DFT (PBEsol) predicts that ordered Rb<sub>2</sub>NaP<sub>0.5</sub>As<sub>0.5</sub> (P-6m2, hexagonal) (on the lattice of K4Na2PAs) has a calculated direct gap E<sub>g</sub>,dir of 0.419 eV.
r²SCAN+D3(BJ) gives BiTlCl<sub>6</sub> (P312, trigonal) (on the lattice of InBiCl6) a calculated direct gap E<sub>g</sub>,dir of 2.597 eV.
HSE06 hybrid DFT predicts that ordered GaAs<sub>0.5</sub>P<sub>0.25</sub>Sb<sub>0.25</sub> (I-4, tetragonal) has a calculated direct gap E<sub>g</sub>,dir of 1.175 eV.
HSE06 hybrid DFT predicts that NaSe (C2/m, monoclinic) has a calculated direct gap E<sub>g</sub>,dir of 1.762 eV.
GW (G₀W₀@r²SCAN) predicts that InNaS<sub>2</sub> (I-42d, tetragonal) has a calculated direct gap E<sub>g</sub>,dir of 3.638 eV.
CAM-B3LYP gives TlAuBr<sub>4</sub> (C2/m, monoclinic) (-1.5% biaxial strain in the (010) plane) a calculated direct gap E<sub>g</sub>,dir of 4.254 eV.
r2SCAN meta-GGA gives Cs2HgSe (Fm-3m) a calculated direct gap E<sub>g</sub>,dir of 2.217 eV.
HSE06 hybrid DFT predicts that ordered Mg<sub>0.2</sub>Cd<sub>0.8</sub>Se (R3m, rhombohedral) has a calculated direct gap E<sub>g</sub>,dir of 1.757 eV.
GLLB-SC gives BiSbTe<sub>2</sub>Cl<sub>2</sub> (Pm, monoclinic) a calculated direct gap E<sub>g</sub>,dir of 2.120 eV.
DSH gives LuBa<sub>2</sub>O<sub>3</sub>F (P4/nmm, tetragonal) a calculated direct gap E<sub>g</sub>,dir of 6.634 eV.
r²SCAN0 gives Ga5AlAs6 (C222) a calculated direct gap E<sub>g</sub>,dir of 2.557 eV.
r²SCAN+D3(BJ)-ATM predicts that Zn2GeO4 (I-42m) (on the lattice of Zn2SiO4) has a calculated direct gap E<sub>g</sub>,dir of 2.805 eV. As measured, unstrained Zn2GeO4 (R-3) has a band gap of 4.68 eV.
HISS+SOC predicts that ordered Mg<sub>0.4</sub>Hg<sub>0.2</sub>Zn<sub>0.4</sub>Se (I-4m2, tetragonal) (at 1.5 GPa) has a calculated direct gap E<sub>g</sub>,dir of 2.240 eV.
DFT (PBEsol) gives ordered Hg<sub>0.5</sub>Zn<sub>0.5</sub>S (P3m1, trigonal) a calculated direct gap E<sub>g</sub>,dir of 0.244 eV.
HSE06 hybrid DFT predicts that Al<sub>6</sub>As<sub>5</sub>Sb (P-4m2, tetragonal) has a calculated direct gap E<sub>g</sub>,dir of 1.725 eV.
optB88-vdW gives La<sub>2</sub>S<sub>3</sub> (R-3c, rhombohedral) a calculated direct gap E<sub>g</sub>,dir of 2.660 eV. Experiment gives La2S3 (γ, Th3P4-defect structure, I-43d) an optical gap of 2.8 eV.
rVV10 gives ordered In<sub>0.375</sub>Ga<sub>0.625</sub>Se<sub>0.625</sub>S<sub>0.375</sub> (P3m1, trigonal) (+1.5% biaxial strain in the (0001) plane, other dimensions held) a calculated direct gap E<sub>g</sub>,dir of 0.180 eV.
HSE06 hybrid DFT predicts that SnCdNa<sub>2</sub>S<sub>4</sub> (I-4, tetragonal) (+1.12% shear strain between [110] and [001]) has a calculated direct gap E<sub>g</sub>,dir of 3.012 eV.
HSE06 hybrid DFT gives ZnMgCd<sub>4</sub>Se<sub>5</sub>Te (Cm, monoclinic) (-1% biaxial strain in the (001) plane) a calculated direct gap E<sub>g</sub>,dir of 1.637 eV, a strain energy per atom of 1.206 meV per atom and a half-trace of the in-plane stress tensor (compression negative) of -0.681 GPa.
DD-RSH-CAM gives ScCu2InO4 (P-3m1) a calculated direct gap E<sub>g</sub>,dir of 4.503 eV.
PBE0 predicts that ordered Cs<sub>0.5</sub>Rb<sub>0.5</sub>KAuSb (Pm, monoclinic) (-1% biaxial strain in the (001) plane) has a calculated direct gap E<sub>g</sub>,dir of 2.258 eV.
HISS gives Ga<sub>3</sub>P<sub>2</sub>Sb (Cm, monoclinic) a calculated direct gap E<sub>g</sub>,dir of 1.048 eV. In experiments on Ga3P2Sb (alloy, F-43m), the band gap is 1.65 eV (film).
HSE06 hybrid DFT predicts that rock salt BaO (at 8 GPa) has a calculated direct gap E<sub>g</sub>,dir of 3.017 eV. In experiments on BaO (NaCl type, Fm-3m) at ambient pressure, the smallest direct gap is 3.98 eV (single crystal, 2 K, direct gap at X point).
DD-RSH-CAM predicts that Zn<sub>2</sub>ScSbO<sub>6</sub> (R3, rhombohedral) (+3.6% uniaxial strain along [0001]) has a calculated direct gap E<sub>g</sub>,dir of 5.763 eV.